PBEsol+D3 predicts that CuAu-I Al<sub>0.5</sub>In<sub>0.5</sub>As has a hole mass (harmonic mean over directions) of 0.125 m_e.

PBE0@PBE gives W<sub>3</sub>MoS<sub>4</sub>Se<sub>4</sub> in Cm (+1.6% isotropic strain within the (100) plane) a calculated band gap of 1.90 eV.

PBE+D3(BJ) gives InB<sub>7</sub>N<sub>7</sub>P in Imm2 a density of 3.044 g/cm³, a mean distance to the nearest neighbour of 1.575 Å, a lattice constant a of 2.661 Å, a lattice constant b of 27.05 Å, a lattice constant c of 4.843 Å and a mean distance from the In site to its first shell of neighbours of 1.980 Å.

RPBE gives Ga2AlN3 in P63mc a calculated band gap of 2.66 eV. As measured, Ga2AlN3 (alloy, P63mc) has a band gap of 4.09 eV (film, photoluminescence peak).

GGA-PBEsol gives Hg6SSe5 in R3 a formation energy of -0.20 eV/atom.

PET-OMat-S+D3(BJ) (machine-learned potential) predicts that Hf<sub>2</sub>ZrTiO<sub>8</sub> in C222 ((001) plane strained biaxially by +4.5%, remaining dimensions unchanged) has an energy relative to the unstrained cell of 59.91 meV/atom and a mean in-plane stress, positive in tension of 14.59 GPa.

PBE0 gives ordered Cd<sub>0.5</sub>Zn<sub>0.5</sub>Se in P3m1 (using the CdZnS<sub>2</sub> cell parameters) a calculated smallest direct gap of 2.816 eV. When unstrained Cd0.5Zn0.5Se (alloy, F-43m) is measured, the band gap is 2.1 eV (experimental value quoted from Adachi's 2009 compilation).

GGA-PBEsol predicts that a nanosheet of TiSiTe (using the ZrSiTe cell parameters) has a calculated band gap of 0.00 eV.

GGA-PBE gives orthorhombic distrontium silicide (+0.75% isotropic strain within the (010) plane) an energy relative to the unstrained cell of 0.355 meV/atom and a mean in-plane stress, positive in tension of 0.385 GPa.

PW91 predicts that MnFeGe<sub>4</sub> in I422 ((100) plane strained biaxially by +2%, remaining dimensions unchanged) has a density of states within about 0.2 eV of the Fermi level of 0.580 states/eV per atom.

r²SCAN predicts that V<sub>4</sub>Mn<sub>3</sub>AgO<sub>12</sub> in C2/m has a largest spin moment on one atom of 3.980 μB.

GGA-PBEsol predicts that calcium bromide chloride (CaBrCl) in P2/m (+1.2% isotropic strain within the (001) plane) has a mean electron effective mass of 0.61 m_e.

GGA-PBEsol gives Na<sub>6</sub>Se<sub>5</sub>O in P31m (using the Na<sub>6</sub>S<sub>5</sub>O cell parameters) (remark: doubtful) a density of states within about 0.4 eV of the Fermi level of 0.250 states/eV per atom.

GGA-PBE gives TiNbCo<sub>4</sub> in F-43m (-1.5% isotropic strain within the (001) plane) a density of 8.501 g/cm³, a mean distance to the nearest neighbour of 2.456 Å, a shortest distance from Nb to its first shell of neighbours of 2.740 Å, a longest distance from Nb to its first shell of neighbours of 2.880 Å and a strain normal to the (001) plane of 1.365 %.

HSE03 gives a nanosheet of GeSb<sub>2</sub>STe<sub>3</sub> (in-plane uniaxial ε = +3%, ⊥ shortest lattice translation, other dimensions kept constant) (remark: doubtful) an ionization energy of 5.44 eV.

GGA-PBEsol predicts that NbTiO4 in P4/mmm (-0.8% uniaxial strain along [001]) has a calculated band gap of 0.00 eV.